Calculated properties

compound & space group & case & theory & remark & result & lab value \\
\hline
MgPtNiZn & I4̄m2 & - & PET-OMat-S (machine-learned potential) & - & bulk modulus B 131 GPa & - \\
Zr₅Al & Cmmm & - & PBEsol & - & formation energy per atom -0.19 eV per atom & - \\
AgAlSO₅ & C2/c & - & r2SCAN-L & - & V/N 11.1 Å3/atom & - \\
delafossite CuGaO2 & R-3m & -0.5% biaxial strain in the (10-10) plane & PET-OMat-S+D3(BJ) (machine-learned potential) & without LO-TO splitting & highest optical phonon frequency at Γ 706 cm-1 & unstrained CuGaO2 (rhombohedral delafossite, R-3m): highest zone-centre phonon 729 cm⁻¹ (Raman spectroscopy) \\
GaAl2BP4 & Pmm2 & at 1.5 GPa & MS0 & - & V/N 17.8 Å3/atom & - \\
KCuO & Cmcm & - & N12 & - & calculated bandgap 1.40 eV & - \\
Si₅C & Imm2 & - & PBEsol & doubtful & resistivity ρ at 300 K 67.8 μΩ cm & - \\
K₂Mg₃GeP₄ & C222 & - & PET-OMat-S (machine-learned potential) & - & bulk modulus B 25 GPa & - \\
CsZnBiF6 & P312 & -1% biaxial strain in the (10-10) plane & evGW0@PBEsol & - & calculated bandgap 7.76 eV & - \\
CsIrSe2 & P63/mmc & - & PBEsol & doubtful & mean electronic dielectric constant ε∞ 11.02; static refractive index n(0) averaged over directions 3.320 & - \\
VCu3 & Pm-3m & - & optB88-vdW & - & V/N 12.9 Å3/atom & - \\
ordered Ta₀.₅Nb₀.₅CoSi₀.₇₅Ge₀.₂₅ & I4̄2m & - & PBEsol & - & V/N 14.6 Å3/atom & - \\
CuAlS₂ (copper aluminum sulfide) & P6₃/mmc & +1.2% strain applied along the [112̄0] axis & PBEsol & - & V/N 18.4 Å3/atom & unstrained CuAlS2 (I-42d): volume 18.38 Å³/atom (diffraction) \\
TiB3N4 & Pm & - & HSE06 & - & bulk modulus B 265 GPa & - \\
SrSbO3 & R-3 & - & HSE06 & - & theoretical density 5.980 g/cm^3; avg. NN distance rNN 2.125 Å; lattice constant a 5.919 Å; c-axis length 14.13 Å; mean bond length at the Sb site for 6-fold coordination 2.126 Å & - \\
SbAsN₆ & R3 & - & r2SCAN & - & V/N 11.8 Å3/atom & - \\